Calculations on CoCuZnAl [Cmm2] with PBEsol (remark: doubtful: it relaxed to a cell whose proportions differ from the given one's by over 8%) yield a mean atomic volume of 11.9 A^3/atom.
Calculations on Pt3 V2 Zn1 [#123] (uniaxially strained by +0.75% along [001]) with r2SCAN yield a mean atomic volume of 14.1 A^3/atom.
With AM05, we obtain for Fe1 Ir7 [#225] (at 5 GPa) (remark: not the ground state) a mean atomic volume of 13.5 A^3/atom.
Calculations on Al5P3AsSb [R3m] with HSE06 yield a mean atomic volume of 22.6 A^3/atom.
With r2SCAN, we obtain for Ag2 Cd1 S1 Sn1 Te3 [#8] (uniaxially strained by -1% along [010]) a mean atomic volume of 31.2 A^3/atom.
With PET-MAD-S 1.6 (machine-learned potential), we obtain for ordered In₀.₅Al₀.₅N [#156] (uniaxially strained by +0.5% along [0001]) a mean atomic volume of 12.9 A^3/atom.
With PET-MAD-S 1.6 (machine-learned potential), we obtain for ordered Sc₀.₅Al₀.₅N [#12] a mean atomic volume of 11.6 A^3/atom.
Calculations on Ca3 N1 Sb1 [#194] with PBEsol yield a mean atomic volume of 23.4 A^3/atom. When Ca3 N1 Sb1 (Pm-3m) is measured, the volume is 22.87 Å³/atom (diffraction).
Calculations on Ir1 La1 P1 Si1 [#129] with LDA yield a mean atomic volume of 19.1 A^3/atom.
Calculations on CaCu2Sn2 [C2/m] with r2SCAN+D3(BJ) yield a mean atomic volume of 20.7 A^3/atom.
Calculations on krypton [#194] (at 2 GPa) with HSE06+D3 yield a mean atomic volume of 38.1 A^3/atom.
With vdW-DF3-opt1, we obtain for T′-La2CuO4 [I4/mmm] a mean atomic volume of 14.2 A^3/atom. Experiment gives La2CuO4 (Cmce) a volume of 13.58 Å³/atom (diffraction).
Calculations on Ag1 Cu1 Zn4 [#123] with r2SCAN+D3(BJ) yield a mean atomic volume of 16.2 A^3/atom.
Calculations on HgCdSSe [R3m] with PBEsol yield a mean atomic volume of 26.7 A^3/atom.
With PBEsol+D3, we obtain for ordered ZnSe₀.₇₅Te₀.₂₅ [#8] a mean atomic volume of 23.7 A^3/atom.
Calculations on S1 Se2 Y2 [#71] (under biaxial strain of -1.5% in the (100) plane) with r2SCAN yield a mean atomic volume of 27.2 A^3/atom.